Calculated properties

crystal, symmetry, system, theory, remark, result, lab value
Mg2Zn2Si4P3N5, P1, +1% uniaxial strain along [100], HSE06, -, theoretical E_g 2.8 eV, -
B2 NiAl, Pm-3m, -, PBEsol, doubtful: it includes the strain energy of another functional's geometry, formation energy from the elements -0.7 eV per atom, formation enthalpy -0.6136 eV/atom
Sn4GeS5Se5, #156, under uniaxial strain of -3% in the [11-20] direction, PET-OMat-S+D3(BJ) (machine-learned potential), -, E(ε) − E(0) 6.458 meV/atom; uniaxial normal stress (compression negative) -2.997 GPa, -
Ti2ZrHfO8, #115, -2.4% (110) biaxial strain, HSEsol, -, theoretical E_g^dir 3.736 eV, -
Pb3ZrSn2O9, Cmmm, -, HSE06, -, theoretical E_g 3.8 eV, -
Ru2CaSrO6, #123, -, MACE-MPA-0 (machine-learned potential), -, bulk modulus B 172 GPa, -
HfZrO4, P-4m2, +1% uniaxial strain along [001], PBE, -, "lowest Γ-point phonon frequency excluding acoustic modes (imaginary reported as negative) 46.42 cm^-1; average high-frequency dielectric constant 5.233; n_avg (long-wavelength limit, mean over directions) 2.288; birefringence (n_e − n_o) -0.137", -
MoSeTe, -, "2D form, isotropic in-plane strain of +1%", PBE, -, E(ε) − E(0) 2.435 meV/atom; mean normal membrane stress (tension positive) 1.109 N/m, -
B1 SrO, -, at p = 5 GPa, SevenNet-0+D3(BJ) (machine-learned potential), -, V/N 16 Å³ per atom, SrO (Fm-3m) at ambient pressure: volume 17.01 Å³/atom (diffraction)
Co9WTa2, #160, -, vdW-DF-cx, -, electronic DOS in a window of about ±0.4 eV centered on the Fermi energy 0.990 states/eV per atom, -
ordered Hf0.5Zr0.5N, #123, at p = 9 GPa, PBEsol, -, electronic DOS in a window of about ±0.2 eV centered on the Fermi energy 0.296 states/eV per atom; average band velocity magnitude at E_F 10.41 10⁵ m/s, -
hcp Ag, #194, -, rVV10, -, V/N 18 Å³ per atom, volume 17.81 Å³/atom (diffraction)
weberite-type TaY3O7, #20, -, PBEsol, -, V/N 13 Å³ per atom, volume 13.17 Å³/atom (diffraction)
Ag2H2PCl, #38, -, PBE+D3(BJ), -, V/N 15 Å³ per atom, -
Sc5Ga2N7, R-3m, -, MACE-MPA-0 (machine-learned potential), -, single-crystal elastic constant C44 105.2 GPa; polycrystalline Poisson's ratio ν (Hill average) 0.251; polycrystalline longitudinal sound velocity 8.530 km/s; transverse elastic wave velocity in the polycrystal 4.919 km/s; elastic-constant Debye temperature T_D 732.4 K, -
hcp Y, #194, -1.2% (0001) biaxial strain, PBEsol, -, V/N 31 Å³ per atom, unstrained Y (P63/mmc): volume 33.01 Å³/atom (diffraction)